| Crystal | Space group | Case | Functional | Remark | Result | measured |
|---|---|---|---|---|---|---|
| TiAsCl | P3m1, no. 156 | +0.5% (0001) biaxial strain | PBE+D3(BJ) | - | lattice strain Δd/d0 of the (0001) planes -0.213 % | - |
| SnHfO4 | F-43m, no. 216 | - | HSE03 | - | theoretical lowest direct band-gap energy E_dir 5.215 eV | - |
| TiGe2O6 | C2, no. 5 | uniaxially strained by +3% along [001] | PET-MAD-S 1.6 (machine-learned potential) | - | ΔE vs. the undeformed cell 2.374 meV/atom; tension-positive uniaxial stress 1.641 GPa | - |
| Zn4GeSiO8 | I-4, no. 82 | uniaxially strained by -1% along [110] | HSE03 | - | theoretical lowest direct band-gap energy E_dir 3.926 eV | - |
| GeTiO4 | P312, no. 149 | (0001) plane strained biaxially by +1%, remaining dimensions unchanged | r2SCAN | - | ΔE vs. the undeformed cell -0.024 meV/atom; half-trace of the in-plane stress tensor (compression negative) 0.272 GPa | - |
| LiCl | P6_3mc, no. 186 | - | PBEsol | - | theoretical lowest direct band-gap energy E_dir 5.844 eV | LiCl (Fm-3m): band gap 9.4 eV |
| PtO | P4_2/mmc, no. 131 | - | PET-MAD-S 1.6+D3(BJ) (machine-learned potential) | without LO-TO splitting | highest-frequency Γ mode without LO–TO splitting 691 cm^-1 | highest zone-centre phonon 657 cm⁻¹ (B1g, highest of Raman-active modes only, Raman scattering) |
| NbP | P-6m2 | - | PBEsol | - | compression modulus 200 GPa | NbP (I41md): bulk modulus 207 GPa (synchrotron XRD in a diamond anvil cell) |
| Pb3ZrHf2O9 | P4/mmm | at 5 GPa | GLLB-SC | - | theoretical lowest direct band-gap energy E_dir 4.605 eV | - |
| BN | Fm-3m, no. 225 | - | GW (G₀W₀@PBE) | - | theoretical lowest direct band-gap energy E_dir 6.706 eV | BN (hexagonal (h-BN), P63/mmc): smallest direct gap 6.4 eV (film, 300 K, photocurrent spectroscopy) |
| cotunnite-type PbF2 | - | +1% (010) biaxial strain | PBEsol | - | V/N 16.0 Å³/atom | unstrained PbF2 (Pnma): volume 15.91 Å³/atom (diffraction) |
| W2SeTe3 | P-3m1, no. 164 | ordered P-3m1 structure with 20% unlike-atom pairs | LDA | doubtful | directionally averaged hole effective mass (harmonic mean) 0.643 m_e | - |
| zinc-blende CdS | F-43m, no. 216 | - | PET-OMat-S+D3(BJ) (machine-learned potential) | - | V/N 25.2 Å³/atom | volume 24.81 Å³/atom (diffraction) |
| Al2PAs | R3m, no. 160 | -1.2% (0001) biaxial strain | HSE06@PBE | - | theoretical bandgap 1.94 eV | - |
| W2MoReSe8 | P3m1 | at 8 GPa | LDA | - | electronic DOS in a window of about ±0.4 eV centered on the Fermi energy 0.240 states/eV per atom; largest on-site spin moment 0.000 μ_B | - |
| LaBiAl2O6 | R32, no. 155 | - | PBE | - | D_calc 7.430 g/cm^3; mean nearest-neighbour distance 2.028 Å; unit-cell edge length a 5.414 Å; lattice constant c 13.15 Å; average distance from the Bi site to its 3 nearest neighbors 2.413 Å | - |
| SrCaTi2O6 | P4/mmm, no. 123 | - | PBE | - | V/N 11.9 Å³/atom | - |
| Ca3VAl5 | P6_3/mmc, no. 194 | - | PBE | - | V/N 22.7 Å³/atom | - |
| Ga4TeSe2S | R3m, no. 160 | - | PBE+D3(BJ) | without LO-TO splitting | highest-frequency Γ mode without LO–TO splitting 309 cm^-1 | - |
| HfZrCN | R3m, no. 160 | +3% (0001) biaxial strain | PBEsol | - | lattice strain Δd/d0 of the (0001) planes -1.848 % | - |
| Ca2SnO4 | Pbam | +3.6% shear strain between [100] and [010] | CHGNet 0.3.0+D3(BJ) (machine-learned potential) | - | ΔE vs. the undeformed cell 3.151 meV/atom; shear stress 2.136 GPa | - |
| MgCd2ZnS4 | P3m1, no. 156 | +0.5% (0001) biaxial strain | HSE06@PBE | - | theoretical bandgap 2.63 eV | - |
| Ag2Ni3Sn2 | C2/m | +1.5% uniaxial strain along [010] | WC | - | electronic DOS in a window of about ±0.2 eV centered on the Fermi energy 0.656 states/eV per atom | - |
| SnPtS4 | P-3m1, no. 164 | - | r2SCAN+rVV10 | - | electron effective mass m* 0.45 m_e | - |